Computed values

| formula | space group | case | lab value | functional | remark | result |
|---|---|---|---|---|---|---|
| In3Al3P5Sb | P3m1 | - | - | MACE-MPA-0 (machine-learned potential) | - | formation energy -0.31 eV per atom |
| CuPt-ordered Ga2PAs | R3m | at 0.5 GPa | Ga2PAs (alloy, F-43m) at ambient pressure: band gap 2.0 eV (300 K) | DFT-LDA | - | calculated band gap 0.96 eV |
| Ag<sub>2</sub>SrO<sub>2</sub> | P-3m1 | - | - | WC | - | density of states within about 0.2 eV of the Fermi level 0.491 states/eV per atom |
| Sc2PtPdGa2 | P-6m2 | on the lattice of Ti2PtPdGa2 | - | OFR2 | - | density of states within about 0.2 eV of the Fermi level 0.474 states/eV per atom |
| Lu2Hf2O7 | C2/m | - | - | GGA-PBEsol | - | volume 15.5 Å³ per atom |
| SrBiFeTiO<sub>6</sub> | R3 | - | - | PBEsol+DMFT | not the ground state | largest lasting moment of a d shell in the paramagnet 4.677 μB; largest instantaneous moment of a d shell 4.708 μB |
| Ba<sub>2</sub>CaTaO<sub>6</sub> | C2/m | - | - | SevenNet-0 (machine-learned potential) | - | volume 15.9 Å³ per atom |
| CaTe | Pm-3m | at 0.5 GPa | CaTe (Fm-3m) at ambient pressure: volume 31.93 Å³/atom (diffraction) | r2SCAN meta-GGA | - | volume 29.8 Å³ per atom |